Simulation summary

At the PBE level, Ce3InP (space group Pm-3m) shows a ΔE_f of -0.55 eV/atom.
According to r2SCAN, Fe4BP (space group P-6) has a calculated bandgap of 0.00 eV.
According to G₀W₀@r2SCAN, BeMoO4 (space group I-4) has a calculated direct–fundamental quasiparticle gap difference (G₀W₀, electron–hole interaction neglected) of 0.16 eV.
According to r2SCAN+rVV10, TlTaKrCl6 (space group F-43m) has a ΔE_f of -1.41 eV/atom.
According to r2SCANh, Mg6Al2O9 (space group P-31m) has a ΔE_f of -3.04 eV/atom.
According to r2SCAN, AgAlS2 (space group P3m1) has a volume per atom of 18.4 Å³/atom. In the lab, it shows a volume of 18.14 Å³/atom (diffraction).
According to r2SCAN+D4, WMo2Se6 (space group P-62m) has a D_calc of 6.91 g/cc and a decomposition energy ΔE_d (compound minus competing phases) of 23 meV atom⁻¹.
At the r2SCAN+rVV10 level, Rb2SeS4 (space group C2/m) shows a D_calc of 3.29 g/cc, a decomposition energy ΔE_d (compound minus competing phases) of 21 meV atom⁻¹ and an atomization energy per atom of 3.09 eV/atom.